Simulation summary

HSE06 gives CaPo [Fm-3m] a calculated least direct gap of 2.41 eV.
r2SCAN gives NaAg3O2 [Ibam] a volume of 15.8 Å³ per atom. In experiments on it, the volume is 16.00 Å³/atom (diffraction).
r2SCAN gives clinopyroxene NaGe2VO6 a largest atomic moment of 1.50 μB, a magnetisation of 0.00 T and a lead of parallel spins over the best other order of -6 meV per magnetic atom.
r2SCAN predicts that beta-sodium vanadium trioxide has a bulk modulus of 36 GPa.
r2SCAN predicts that MnNi2 [I41/amd] has a formation energy of -0.19 eV per atom.
r²SCANh predicts that the calcium tungsten oxide CaW2O6 [Pnma, No. 62] has a volume of 12.4 Å³ per atom.
isotropic Eliashberg theory in r²SCAN gives the lanthanum palladium zinc silicide LaPdZnSi2 [I-4m2, No. 119] a superconducting temperature by isotropic Eliashberg theory in r2SCAN, with any correction for spin-orbit coupling of 0.0 K.
r2SCAN predicts that hexagonal Al4SiC4 has a bulk modulus of 180 GPa. Measurements on it find a bulk modulus of 182 GPa (powder, 295 K, energy-dispersive synchrotron X-ray diffraction to 6 GPa).